{"formula": "Th3Si2S", "sg": "Immm", "xc": "r²SCAN", "K0 [GPa]": 98}
{"formula": "K₅Sn₂", "sg": "R3̄m", "xc": "r2SCAN+rVV10", "K0 [GPa]": 13}
{"formula": "LiHo₄Al₃", "sg": "I4/mmm", "xc": "r²SCAN", "K0 [GPa]": 61}
{"formula": "Pd₇Te", "sg": "Fm3̄m", "xc": "r²SCAN", "K0 [GPa]": 168}
{"formula": "Ba₃BiBO₃", "sg": "P6₃/mmc", "xc": "r2SCAN+rVV10", "K0 [GPa]": 49}
{"formula": "Ni3Si", "sg": "Pm-3m", "xc": "r2SCAN+rVV10", "K0 [GPa]": 248}
{"formula": "cubic double perovskite Ba₂FeReO₆", "experimental value": "bulk modulus = 152 GPa (powder, 295 K, synchrotron XRD in a diamond anvil cell to about 30 GPa)", "xc": "r²SCAN", "K0 [GPa]": 160}
{"formula": "NpRu₆Al₅", "sg": "Cmmm", "xc": "r²SCAN", "K0 [GPa]": 211}
{"formula": "La₂NiTiO₆", "sg": "P2₁/c", "xc": "r2SCAN+U", "K0 [GPa]": 168}
{"formula": "wurtzite ZnTe", "sg": "P63mc", "experimental value": "ZnTe (zincblende, F-43m): bulk modulus = 51 GPa", "xc": "r²SCAN", "K0 [GPa]": 49}
{"formula": "Ru₃Os", "sg": "P6₃/mmc", "xc": "PBEsol", "K0 [GPa]": 370}
{"formula": "In₃SbTe₃", "sg": "Cm", "xc": "r2SCAN+rVV10", "K0 [GPa]": 27}
{"formula": "TiGeO₃", "sg": "R3̄", "xc": "r²SCAN", "K0 [GPa]": 37}
{"formula": "Cs2NiO2", "sg": "I4/mmm", "xc": "r2SCAN+U", "K0 [GPa]": 26}
{"formula": "molybdenum digermanide", "sg": "P6₂22", "xc": "r²SCAN", "K0 [GPa]": 178}
{"formula": "β-ruthenium tetraphosphide", "sg": "P1̄", "xc": "r2SCAN+rVV10", "K0 [GPa]": 161}
{"formula": "ordered AlSb₀.₅As₀.₅", "sg": "I4̄2d", "xc": "r2SCAN+rVV10", "K0 [GPa]": 66}
{"formula": "ScZnAl", "sg": "Immm", "xc": "r²SCAN", "K0 [GPa]": 87}
{"formula": "Li5Cu6(P2O7)4", "sg": "P-1", "xc": "r2SCAN+U", "K0 [GPa]": 82}
{"formula": "molybdenum mononitride", "sg": "P6₃/mmc", "experimental value": "MoN (δ, hexagonal): bulk modulus = 345 GPa", "xc": "r²SCAN", "K0 [GPa]": 372}
{"formula": "PdMoO₄", "sg": "P1̄", "xc": "r2SCAN+U", "K0 [GPa]": 102}
{"formula": "Zn5OS4", "sg": "I-4m2", "xc": "r²SCAN", "K0 [GPa]": 88}
{"formula": "rhombohedral Al4C3", "sg": "R-3m", "experimental value": "bulk modulus = 233 GPa", "xc": "r2SCAN+rVV10", "K0 [GPa]": 173}
{"formula": "pyrochlore Lu₂V₂O₇", "xc": "r²SCAN", "K0 [GPa]": 219}